ordered Zn0.5Cd0.5Ge0.5Si0.5O3 [#146], +2% uniaxial deformation along [0001] / HSE06@PBE / calculated direct gap Eg,dir 4.282 eV
ordered CoGe0.5Si0.5 [#4] / PBE0 (remark: doubtful: the step to a band edge, which was taken from another method's bands, may not hold here) / calculated direct gap Eg,dir 0.783 eV
W2S3Se [Pmm2] / GW (G₀W₀@PBE) / calculated direct gap Eg,dir 1.757 eV
LiSbO3 [#148], -4.5% (11-20) biaxial strain / PBE / calculated direct gap Eg,dir 3.040 eV
3C-SiC [#216], pressure: 10 GPa / LDA / calculated direct gap Eg,dir 4.641 eV; vs experiment: SiC (3C, F-43m) at ambient pressure: smallest direct gap = 6.0 eV (298 K)
half-Heusler TiCoSb [F-43m] / GW (G₀W₀@PBE) / calculated direct gap Eg,dir 1.961 eV
Ga5Al3Se8 [P3m1], -2% biaxial strain in the (0001) plane / HSE06@PBE / calculated direct gap Eg,dir 2.613 eV
In3GaSb4 [Cm] / r²SCAN+D3(BJ) (remark: doubtful: the gap is so narrow that the bands may be crossed or inverted) / calculated direct gap Eg,dir 0.039 eV
Cs2SnBr2I4 [#44], +1.6% uniaxial deformation along [001] / HSE06@PBE / calculated direct gap Eg,dir 1.244 eV; vs experiment: Cs2SnBr2I4 (alloy, Fm-3m): optical gap = 1.4 eV (film, UV-vis-NIR absorption edge)
NaMgAlO3 [C2/c] / mBJ / calculated direct gap Eg,dir 4.985 eV
BaSn3O4, isolated sheet / HSE06@PBE / calculated direct gap Eg,dir 2.566 eV
Al3Ga3WO12 [R3] / HSE06@PBE / calculated direct gap Eg,dir 4.898 eV
Sr2SiCO6 [#155], +2% (0001) biaxial strain / HSE06@PBE / calculated direct gap Eg,dir 5.118 eV
ordered Hg0.5Zn0.5S [#156], +0.8% (0001) biaxial strain / PBE0@PBE / calculated direct gap Eg,dir 1.972 eV
ordered Si0.5Ge0.5O2 [#113] / r2SCAN / calculated direct gap Eg,dir 3.889 eV
MgZn5O6 [Cm], +2.4% biaxial strain in the (001) plane / vdW-DF-cx / calculated direct gap Eg,dir 1.279 eV
ZnSiN2 [R3m], +1.6% biaxial strain in the (0001) plane, other dimensions held / mBJ / calculated direct gap Eg,dir 0.973 eV
Na2CaSe2 [#72] / PBE0@PBE / calculated direct gap Eg,dir 3.660 eV
bct Si [I4/mmm] / PBEsol (remark: doubtful: the gap is so narrow that the bands may be crossed or inverted) / calculated direct gap Eg,dir 0.298 eV; vs experiment: Si (Fd-3m): smallest direct gap = 3.5 eV (single crystal, approximate)
MgHfTa2O8 [C2], +1% uniaxial strain along [001] / HSE06@PBE / calculated direct gap Eg,dir 5.780 eV
monoclinic GaAlO3 [C2/m], +1.8% shear strain between [010] and [001] / HSE06@PBE / calculated direct gap Eg,dir 5.367 eV; vs experiment: GaAlO3 (alloy, R-3c): band gap = 6.45 eV (film, XPS energy-loss onset)
Ta3VO10 [#6] / HSEsol / calculated direct gap Eg,dir 3.104 eV
delafossite YCuO2 [#166], +0.5% uniaxial deformation along [0001] / PBE0 / calculated direct gap Eg,dir 4.993 eV
Mg2HgS3 [#156], at the lattice parameters of Cd2HgS3 / PBE / calculated direct gap Eg,dir 0.654 eV
ZrSiC2 [#160] / HSE06@PBE / calculated direct gap Eg,dir 1.823 eV
MnIn2O4 [Fd-3m], +0.75% biaxial strain in the (001) plane / HSE06 / calculated direct gap Eg,dir 2.089 eV / maximum site-projected spin moment 4.163 Bohr magnetons
BaHgF2Cl2 [#166] / HSE06@PBE / calculated direct gap Eg,dir 4.547 eV
LaYAl2O6 [#155], +0.5% (0001) biaxial strain / PBE / calculated direct gap Eg,dir 4.576 eV
Cs2NaSbCl6 double perovskite [Fm-3m] / GW (G₀W₀@PBE) / calculated direct gap Eg,dir 5.077 eV
cubic diamond (C), pressure: 12 GPa / HSE06@PBE / calculated direct gap Eg,dir 7.007 eV; vs experiment: C (diamond, Fd-3m) at ambient pressure: smallest direct gap = 7.3 eV
ordered Hf0.5Zr0.5S2 [#59] / PBE0@PBE / calculated direct gap Eg,dir 2.524 eV
LiSbF2Br2 [#99] / PBE+D3(BJ) / calculated direct gap Eg,dir 1.434 eV